r2SCAN predicts that Ba2V2O7 (P-1) has a V/N of 16.4 Å3/atom. r2SCAN gives LiScTeSe (P3m1) a V/N of 25.6 Å3/atom. HSE06 gives LaSc3Te6 (P21/m) a V/N of 30.1 Å3/atom. r2SCAN predicts that Y5Cd4Al (P4/mmm) has a V/N of 25.6 Å3/atom. r2SCAN predicts that LiV2N3 (C2/m) has a V/N of 8.3 Å3/atom. r2SCAN gives Fe13Zn3 (Pm-3m) a V/N of 11.9 Å3/atom. r2SCAN predicts that Sr2Pd2Au15 (R-3m) has a V/N of 19.6 Å3/atom. r2SCAN predicts that Tl2Mn3S6 (C2/m) has a V/N of 21.8 Å3/atom. r2SCAN+rVV10 predicts that BaSrBiInO6 (F-43m) has a V/N of 14.7 Å3/atom. r2SCAN predicts that Ti3Ge (P63/mmc) (NSP calculation) has a V/N of 15.9 Å3/atom. Experiment gives CaGa2Al2 (I4/mmm) a volume of 20.16 Å³/atom (diffraction). r2SCAN predicts that CaGa2Al2 (I4/mmm) has a V/N of 19.7 Å3/atom. r2SCAN gives UIr2Ge2 (P4/nmm) a V/N of 17.9 Å3/atom. r2SCAN predicts that Zr5Bi (R32) has a V/N of 23.5 Å3/atom. HSEsol gives BaMgO2 (P3121) a V/N of 16.5 Å3/atom. r2SCAN gives AgTi3Se6 (R-3) a V/N of 22.3 Å3/atom. r2SCAN gives Au2ZnAl (P4mm) a V/N of 16.4 Å3/atom. r2SCAN+rVV10 predicts that TlScO2 (Pmmn) has a V/N of 16.2 Å3/atom. r2SCAN gives HfIr2 (I41/amd) a V/N of 16.0 Å3/atom. r2SCAN gives Ag5Zn4In (P4/mmm) a V/N of 16.4 Å3/atom. r2SCAN predicts that Y3Pd2Au3 (P4/mmm) has a V/N of 20.6 Å3/atom. r2SCAN+rVV10 gives ordered CdTe0.8S0.2 (R3m) a V/N of 32.6 Å3/atom. r2SCAN gives TiFe14Si (Cmmm) a V/N of 11.8 Å3/atom. r2SCAN gives PmMg (Pm-3m) a V/N of 29.0 Å3/atom. r2SCAN+rVV10 predicts that ordered PbZr0.2Ti0.8O3 (Cmm2) has a V/N of 13.1 Å3/atom. HSE06 predicts that Sn2Te3 (Pnma) has a V/N of 33.7 Å3/atom. Measurements on DyAl2Si2 (P-3m1) find a volume of 19.93 Å³/atom (diffraction). r2SCAN gives DyAl2Si2 (P-3m1) a V/N of 19.9 Å3/atom. rev-vdW-DF2 predicts that NbWSe4 (Pmmn) has a V/N of 21.2 Å3/atom. Experiment gives Cd4OF6 (P42/nmc) a volume of 13.82 Å³/atom (293 K, diffraction). r2SCAN gives Cd4OF6 (P42/nmc) a V/N of 13.9 Å3/atom. r2SCAN0 predicts that zircon-type ScAsO4 has a V/N of 11.3 Å3/atom. r2SCAN+rVV10 predicts that InSb3Se6 (P21/m) has a V/N of 27.9 Å3/atom. r2SCAN predicts that SrAg3O4 (Pm-3n) has a V/N of 13.9 Å3/atom. r2SCAN gives Tb2AlGe3 (Pnma) a V/N of 21.1 Å3/atom.